Computed values

NaCuZn₂H₆ (space group Fm3̄m, cubic) by RPBE → V/N 9.7 Å3/atom
InAlNSb (space group P3m1, trigonal) by PET-OMAD-S (machine-learned potential) → V/N 21.4 Å3/atom
NaAg₃Ge₂S₆ (space group P1, triclinic) by r2SCAN → V/N 22.9 Å3/atom
rock-salt InP (space group Fm-3m) by PET-OMat-S (machine-learned potential) → V/N 21.2 Å3/atom [measured: InP (F-43m): volume 25.03 Å³/atom (diffraction)]
zinc-blende GaAs (space group F-43m) by PBE+D3(BJ) → V/N 22.9 Å3/atom [measured: volume 22.59 Å³/atom (diffraction)]
Nb2W3Mo2 (space group C2/m) by LDA → V/N 15.7 Å3/atom
Zr₂NbC₃ (space group Immm, orthorhombic) by PET-MAD-S 1.6 (machine-learned potential) → V/N 12.4 Å3/atom
ordered Ga₀.₈Al₀.₂Sb (space group Imm2, orthorhombic) by PET-OMat-S (machine-learned potential) → V/N 30.1 Å3/atom